crystal, symmetry, experimental value, theory, calculated band gap [eV]
PdH6C4O4, P21/m, -, G0W0 with spin-orbit coupling, 3.15
tetragonal Zr3Zn, "I4/mmm, No. 139", -, PBEsol, 0.00
Zr8C4N3, R-3m, -, r2SCAN, 0.00
trigonal Sr8Pt7SnTe8O48, "P312, No. 149", -, r2SCANh, 3.75
wurtz-stannite Ag2CdGeS4, -, Ag2CdGeS4 (Pna21): band gap 2.32 eV (UV/vis/NIR diffuse reflectance), HSE06, 1.76
orthorhombic YAsTe, "Pnma, No. 62", -, HSE06 with spin-orbit coupling, 0.52
trigonal MgCd4O5, "P3m1, No. 156", -, HSE06, 0.94
ScIr32In15B32, C2/m, -, r2SCAN, 0.00
double perovskite Sr2YTaO6, -, "optical gap 4.7 eV (at room temperature, from the onset of optical absorption)", HSE06, 5.52
orthorhombic CsLuCdTe3, "Cmcm, No. 63", -, HSEsol, 2.11
1T-TiS2, -, "optical gap 0.7 eV (C6 (CdI2 type), 298 K, near-stoichiometric, slightly Ti-rich)", rev-vdW-DF2, 0.00
tetragonal InS, "I4/mmm, No. 139", "InS (Pnnm): band gap 1.9 eV (single crystal, 300 K, optical measurements)", r2SCAN+rVV10, 0.26
triclinic LiBeBO3, "P-1, No. 2", -, DD-RSH-CAM, 10.79
double perovskite Ba2InNbO6, -, -, DD-RSH-CAM with spin-orbit coupling, 6.27
rhombohedral NaYTe2, "R-3m, No. 166", -, evGW0, 2.60
huntite-type YGa3(BO3)4, -, -, r2SCAN, 5.55
trigonal SrMg2N2, "P-3m1, No. 164", -, HSE06, 2.91
tetragonal spinel LiZnNbO4, -, -, HSE06, 4.59
tetragonal Rb2CdSnTe4, "I-42m, No. 121", -, evGW0, 2.20
orthorhombic LaAu2In4, "Pnma, No. 62", "band gap 0 eV (a metal, no gap)", r2SCAN, 0.00
tetragonal Ca4As2S, "I4/mmm, No. 139", -, HSE06, 1.33
orthorhombic BaY2MgO5, "Pnma, No. 62", -, HSE06, 5.04
thortveitite-type Mg2As2O7, -, -, HSE06, 5.58
orthorhombic ZrFeAl, "Amm2, No. 38", -, r2SCAN, 0.00